crystal	space group	system	theory	volume [Å³ per atom]	expt.
trigonal Hf3Mo2WC3N3	P31m, No. 157	-1% biaxial strain parallel to (0001)	PBEsol	10.8	-
wurtzite beryllium oxide	-	+1% biaxial strain parallel to (0001)	PBEsol	7.0	unstrained BeO (P63mc): volume 6.90 Å³/atom (diffraction)